Computed values

formula; symmetry; case; functional; remark; result; measured
Ag₈LaTe₆; R3̄, rhombohedral; -; DFT-r2SCAN; -; "length of lattice vector a 7.837 Å; cell parameter along the c axis 23.15 Å"; -
InZn₆Ba₂; P3̄m1, trigonal; -; DFT-PBEsol; -; "mean density of states in a window of roughly ±0.4 eV centred on EF 0.513 states/eV per atom; shear modulus (VRH average) 15.64 GPa; Hill-averaged Young's modulus 42.12 GPa; second-order elastic constant C11 57.89 GPa; second-order elastic constant C12 40.12 GPa; second-order elastic constant C13 33.51 GPa"; -
VBi₂SbO₈; I4̄, tetragonal; -; HSEsol+SOC; -; "aggregate shear-wave velocity VS 1.893 km/s; Debye temperature from elastic constants 272.9 K"; -
ZnCaBaP₂; Cmc2₁, orthorhombic; (100) slab, 8.3 Å film; optPBE-vdW; -; ionisation energy 3.7 eV; -
CrNaCs₂F₆; Fm3̄m, cubic; V_Cs⁰, 40-atom cell; LDA+U; -; "net magnetic moment of the simulation cell (spin only) 11 Bohr magnetons; largest atomic spin magnetic moment 2.347 Bohr magnetons"; -
NaCs₃Te₄; Immm, orthorhombic; (010) slab, 9.7 Å film; DFT-PBEsol; -; E_surf 0.3 J/m^2; -
In2Ga3P5; I-4m2; -; DFT-PBEsol; -; "computed maximum gap around the Fermi energy 1.080 eV; computed energy separation between the highest filled and lowest empty states 1.080 eV"; Ga0.6In0.4P (alloy, F-43m): band gap = 1.85 eV (approximate, 30-35 nm film made by In ion implantation into GaP(111) and annealing)
HfNiAl5; P4/mmm; neutral Ni vacancy, 28-atom cell; vdW-DF2; -; mean density of states in a window of roughly ±0.4 eV centred on EF 0.381 states/eV per atom; -
ZnWO4; P2/c; B substituting for Zn, 1 in 4; DFT-HSE06; -; "avg. dopant–NN distance (6 neighbors) 2.112 Å; change in average atomic volume 8.869 %"; -
BiCuO₃; -; (100)-oriented film, about 10 Å thick (on the ordered crystal's own axes), with As for the outermost Bi; DFT-r2SCAN; -; vacuum work function 6.5 eV; -
CrSCl; Pmmn, orthorhombic; Cuᵢ⁰, 24-atom cell; r²SCAN+rVV10; -; "net magnetic moment of the simulation cell (spin only) 25 Bohr magnetons; largest atomic spin magnetic moment 3.030 Bohr magnetons"; -
AlSb; P4₂/mnm, tetragonal; -; PET-MAD-S 1.6 (machine-learned potential); -; average volume per atom 31 A^3/atom; AlSb (F-43m): volume = 28.86 Å³/atom (diffraction)
Ca2MgO3; P-3m1; P substituting for O (next to 3 Ca and 3 Mg), 1 in 12; r²SCAN+rVV10; -; "net magnetic moment of the simulation cell (spin only) 1 Bohr magnetons; largest atomic spin magnetic moment 0.433 Bohr magnetons"; -
PbK₂SeTe; P2₁/m, monoclinic; -; DFT-PBEsol; -; average volume per atom 40 A^3/atom; -
TlHfS2F; P21/m; (010) surface, 5.5 Å film; DFT-r2SCAN; -; electron affinity (EA) 4.3 eV; -
ZrHfS₃Te; Pm, monoclinic; -; TM; doubtful: the gap is so narrow that the bands may be crossed or inverted; computed band-gap energy 0.0 eV; -